crystal & space group & case & method & remark & result & observed \\
\hline
chalcopyrite copper aluminum disulfide & - & P-on-Cu substitution, 1/8 substitution & SevenNet-l3i5 (machine-learned potential) & - & ΔE$_{sub}$ 2.94 eV & - \\
BaSrPd2Zn2 & P-3m1 & - & r2SCAN & - & cell parameter a 4.431 Å; lattice parameter c 8.926 Å & - \\
Ca$_{2}$Pd$_{6}$Ga & C2/m, #12 & (001) slab, film thickness 17.6 Å & LDA & - & workfunction 5.23 eV & - \\
kotoite-type Mn$_{3}$B$_{2}$O$_{6}$ & - & As-on-O substitution (site 2 of 2), 1/24 substitution & PBEsol & not the ground state & ΔE$_{sub}$ 5.36 eV & - \\
Zr$_{3}$TiN$_{4}$ & I4/mmm, #139 & (100) slab, film thickness 9.0 Å & HSE06 & - & workfunction 1.95 eV & - \\
LiCu$_{3}$TiTe$_{4}$ & P-43m, #215 & - & r2SCAN & - & cell parameter a 6.087 Å & a = 5.983 Å (single crystal, 293 K, single-crystal X-ray diffraction) \\
MgCdHgTe$_{3}$ & P-4m2, #115 & Mn-on-Cd substitution, 1/4 substitution & HSE06 & - & computed maximum gap around the Fermi energy 1.341 eV; computed gap between the highest occupied and lowest unoccupied levels 1.341 eV; cell spin magnetic moment 5 μ_B; largest local magnetic moment (spin contribution) 4.487 μ_B & - \\
Zr$_{3}$MoAl$_{2}$N$_{2}$ & P3m1, #156 & - & r2SCAN & - & V/N 15.5 Å³/atom & - \\
AlHfNbO6 & P42nm & N substituting for O (site 1 of 3), 8.33% N & PBEsol & - & cell spin magnetic moment 1 μ_B; largest local magnetic moment (spin contribution) 0.618 μ_B & - \\
SrRh$_{2}$O$_{6}$ & P-31m, #162 & - & r2SCAN & doubtful: the cells may be in different spin or electronic states, so their differences needn't come from the stated change & cell parameter a 5.192 Å; lattice parameter c 5.341 Å & - \\
Ca$_{3}$PtGa$_{3}$Sn$_{2}$ & P-62m, #189 & - & PET-MAD-S 1.6 (machine-learned potential) & - & incompressibility 58 GPa & - \\
CaCu$_{2}$Al & R-3m, #166 & (10-10) slab, film thickness 12.1 Å & vdW-DF-C09 & doubtful: it includes the strain energy of another functional's geometry & surface energy σ 1.61 J m-2 & - \\
V$_{2}$CoNi$_{2}$Si$_{4}$ & P3m1, #156 & - & HSE06 & doubtful: it includes the strain energy of another functional's geometry & E$_{f}$ -0.17 eV per atom & - \\
cubic CaSiO3 perovskite & Pm-3m & Sr substituting for Ca, 1 in 8 & r2SCAN & - & cell parameter a 3.582 Å; average distance from the dopant site to its 12 nearest neighbors 2.561 Å; lattice volume change on a per-atom basis 0.944 % & - \\
HfZr$_{2}$Ti$_{2}$N$_{5}$ & I4mm, #107 & - & SevenNet-l3i5 (machine-learned potential) & without LO-TO splitting & highest-frequency Γ mode without LO–TO splitting 573 cm⁻¹ & - \\
YInSe$_{2}$ & R3m, #160 & neutral Y vacancy, supercell size: 28 atoms, reference: pure elements & HSE06 & doubtful: it includes the strain energy of another functional's geometry & formation energy E$_{f}$ 4.95 eV & - \\
Au$_{12}$AgZn$_{3}$ & P4/mmm, #123 & neutral Au vacancy (site 2 of 5), supercell size: 32 atoms, reference: pure elements & r2SCAN & - & formation energy E$_{f}$ 0.43 eV & - \\
Ti$_{3}$Cu$_{3}$S$_{8}$ & R-3m, #166 & neutral Cu vacancy (4-fold site), 28-atom supercell & TASK & - & electronic density of states near the Fermi level (within about 0.4 eV) 0.345 states/eV per atom & - \\
Mn4GaAl5 & C2/m & - & HSE06 & - & computed band gap 0.00 eV & - \\
Sr$_{3}$Ag$_{11}$ & C2/m, #12 & Hf-on-Sr substitution (16-fold site), 1/6 substitution & optPBE-vdW & - & electronic density of states near the Fermi level (within about 0.4 eV) 0.417 states/eV per atom & - \\
PtZn3 & Pm-3m & neutral Zn vacancy, 32-atom cell, Zn-rich & PET-OMAD-S (machine-learned potential) & - & formation energy E$_{f}$ 0.97 eV & - \\
ZnCu$_{4}$ & C2/m, #12 & - & r2SCAN & - & computed band gap 0.00 eV & - \\
HfNiGe2 & Pmn21 & - & PBEsol & - & E$_{f}$ -0.43 eV per atom & - \\
Mg$_{2}$Pt$_{3}$Pd$_{8}$ & P-1, #2 & (010) slab, film thickness 11.8 Å & HSE06 & - & workfunction 4.55 eV & - \\